DFT results

## CaCo2Sn2 [I4/mmm], (100) surface, 4.2 Å film
vdW-DF-cx+SOC results
density of electronic states g(E) within roughly 0.2 eV on either side of the Fermi level: 1.205 states/eV per atom
maximum local spin moment: 1.104 Bohr magnetons
maximum absolute local orbital moment: 0.115 Bohr magnetons

## Ag3 Al1 Ca2 Ga4 [#115]
HSE results
density of electronic states g(E) within roughly 0.4 eV on either side of the Fermi level: 0.355 states/eV per atom

## NbS2F2 [P-1]
r2SCAN+D3(BJ)-ATM+SOC results
theoretical E_gap: 1.80 eV

## Cu1 In4 Pt2 (11-20) [#166], slab thickness = 4.3 Å
GGA-PBEsol results
work function Φ: 4.26 eV

## Hg3 Se1 Te2 [#156]
HSE results
theoretical electronic gap between occupied and empty levels: 0.075 eV

## Cd4 Mg2 Se7 Zn1 [#160], neutral Mg vacancy (site 2 of 2), supercell size: 42 atoms, reference: pure elements
r²SCAN results
formation enthalpy: 5.51 eV

## Pt2 Si1 [#157], Cr at the Pt position (4-fold site), 1-in-18 replacement
GGA-PBEsol results
substitution energy E_sub: 1.35 eV

## Hf1 Nb1 O8 Ti2 (0 1 0) [#65], slab thickness = 10.0 Å
GGA-PBEsol results
magnetic moment per atom: 0.05 Bohr magnetons per atom

## Ba2 O7 P1 V1 [#8]
PBEsol+U results
theoretical max. energy gap near E_F: 3.537 eV
theoretical electronic gap between occupied and empty levels: 3.537 eV

## Au2 In2 Sn1 (0 1 0) [#11], slab thickness = 4.7 Å
HISS+SOC results
density of electronic states g(E) within roughly 0.2 eV on either side of the Fermi level: 0.570 states/eV per atom

## geikielite (MgTiO3) [#148], Fe at the Ti position, 1-in-8 replacement
PBEsol+SOC results
maximum absolute local orbital moment: 0.385 Bohr magnetons

## Hf8Sn [I4/mmm], (100) surface, 9.5 Å film
PET-OMAD-S (machine-learned potential) results
γ_surf: 2.05 J m⁻²

## gamma-CuTi-type TiAg, Pb at the Ti position, 1-in-16 replacement
PET-OMat-S (machine-learned potential) results
substitution energy E_sub: 0.82 eV

## V6PtGa [Pm-3], neutral V vacancy, 32-atom cell, from the pure elements
PET-OMAD-S (machine-learned potential) results
formation enthalpy: 2.40 eV

## Na2NiSe2 [Cmc21]
HSE results
theoretical E_gap: 1.95 eV

## B1 Ir6 Sc2 (1 1 1) [#225], slab thickness = 4.6 Å
LDA results
density of electronic states g(E) within roughly 0.2 eV on either side of the Fermi level: 0.703 states/eV per atom

## Al3 Co1 Cu2 Hf2 Zr1 (0 1 0) [#38], slab thickness = 22.3 Å
HSE12s results
work function Φ: 3.47 eV

## Ge2 O8 Sc1 Ta1 [#119], N at the O position (site 1 of 2), 1-in-32 replacement
r2SCAN+D3(BJ) results
substitution energy E_sub: 4.90 eV

## In11 Ti5 [#99], Ge at the In position (site 6 of 7), 1-in-22 replacement
GGA-PBEsol results
density of electronic states g(E) within roughly 0.4 eV on either side of the Fermi level: 0.577 states/eV per atom

## O4 Sc1 V1 [#63]
r²SCAN results
remark: doubtful
directionally averaged hole effective mass (harmonic mean): 1.998 m0

## Ge1 Mg2 Pt1 Sr1 (1 0 0) [#107], slab thickness = 6.6 Å
HSE results
work function Φ: 3.25 eV

## ZnGeP2 [C2]
GGA-PBEsol results
B_0: 84 GPa
expt.: ZnGeP2 (I-42d): bulk modulus 79 GPa (energy-dispersive x-ray diffraction in a diamond anvil cell)

## Cd1 O6 Pt3 [#65], Ga at the Cd position, 1-in-4 replacement
HSE results
theoretical max. energy gap near E_F: 0.770 eV
theoretical electronic gap between occupied and empty levels: 0.000 eV
M_tot per cell: 0.997 Bohr magnetons
maximum local spin moment: 0.091 Bohr magnetons

## Ni5 P1 V1 [#123]
PBEsol+DMFT results
max. long-lived d moment (PM state): 1.002 Bohr magnetons
max. instantaneous d moment: 2.085 Bohr magnetons
quasi-particle mass in units of the bare band mass: 1.729

## In3GaSe4 [Pm]
r2SCAN+D3(BJ) results
ΔE_f: -0.65 eV per atom

## Hg3 Te4 Zn1 [#38], As at the Te position (next to 3 Hg and 1 Zn), x_As = 25%
r²SCAN results
unit cell dimension a: 4.414 Å
lattice constant b: 9.011 Å
c: 12.62 Å
average distance from the dopant site to its 4 nearest neighbors: 2.555 Å
volume change per atom: -6.827 %

## Cd1 S6 Zn5 [#146], Te at the S position (site 4 of 4), 1-in-12 replacement
DD-r2SCANH results
theoretical max. energy gap near E_F: 3.396 eV
theoretical electronic gap between occupied and empty levels: 3.396 eV

## As4 Ga1 In3 [#115]
r²SCAN results
unit cell dimension a: 4.239 Å
c: 24.04 Å

## C1 Nb6 P2 [#12]
r2SCAN+SOC results
density of electronic states g(E) within roughly 0.4 eV on either side of the Fermi level: 0.434 states/eV per atom

## YbCuSb [P63mc], (11-20) surface, 4.5 Å film
HSE results
remark: 4f levels left out
theoretical minimum direct band gap: 1.253 eV

## Ag2 Ba1 In4 Pd1 [#166]
GGA-PBEsol results
G_VRH: 19.76 GPa
Hill-averaged Young's modulus: 53.15 GPa
c11: 108.4 GPa
c12: 54.21 GPa
c13: 35.05 GPa
c33: 69.07 GPa

## O1 Zr3 [#167]
r²SCAN results
density of electronic states g(E) within roughly 0.4 eV on either side of the Fermi level: 0.523 states/eV per atom